Ta4Nb7 (P-1) was studied in PET-MAD-S 1.6 (machine-learned potential), where its bulk modulus equals 114 GPa.
TaCu₂Al (P4/mmm, tetragonal) was studied in PBEsol, where its bulk modulus equals 169 GPa.
KHfS₂ (R-3m, rhombohedral) was studied in r2SCAN, where its bulk modulus equals 65 GPa.
Within LDA, C15 HfW₂ (Fd-3m, cubic) is found to have a bulk modulus of 249 GPa.
Within PET-OMAD-S (machine-learned potential), chalcopyrite ZnGeAs2 (I-42d) (at 0.5 GPa) is found to have a bulk modulus of 68 GPa.
LiTiRhPb (F-43m, cubic) (keeping the LiZrRhPb lattice) was studied in r2SCAN, where its bulk modulus equals 86 GPa.
WTe₃ (Cmcm, orthorhombic) (keeping the NbTe₃ lattice) was studied in r2SCAN+rVV10, where its bulk modulus equals 35 GPa.
Pd₃Ni₅ (Cmmm, orthorhombic) was studied in SevenNet-l3i5 (machine-learned potential), where its bulk modulus equals 178 GPa.
Within MACE-MPA-0 (machine-learned potential), K₂ZrTaN₆ (Fm-3m, cubic) is found to have a bulk modulus of 95 GPa.
Within MACE-MPA-0 (machine-learned potential), Ti₃PdPt₂Si₃ (P3m1, trigonal) is found to have a bulk modulus of 123 GPa.
NbCo2Pt (P4/mmm) (on the lattice of VCo2Pt) was studied in r2SCAN, where its bulk modulus equals 322 GPa.
Within r2SCAN, TaMo₂ (Fd-3m, cubic) is found to have a bulk modulus of 247 GPa.
Within EAM (force field), Fe₅PdNi₆ (Cmmm, orthorhombic) is found to have a bulk modulus of 143 GPa.
Mg₆PbO₈ (Fm-3m, cubic) was studied in MACE-MPA-0 (machine-learned potential), where its bulk modulus equals 120 GPa.
Within PET-OMat-S+D3(BJ) (machine-learned potential), B₄P₃As (R3m, rhombohedral) is found to have a bulk modulus of 151 GPa.
Experimentally, Pd3Fe (atomically ordered cubic (Cu3Au type), Pm-3m) has a bulk modulus of 188 GPa (single crystal, high-pressure single-crystal neutron diffraction). Within EAM (force field), Pd₃Fe (P6₃/mmc, hexagonal) is found to have a bulk modulus of 191 GPa.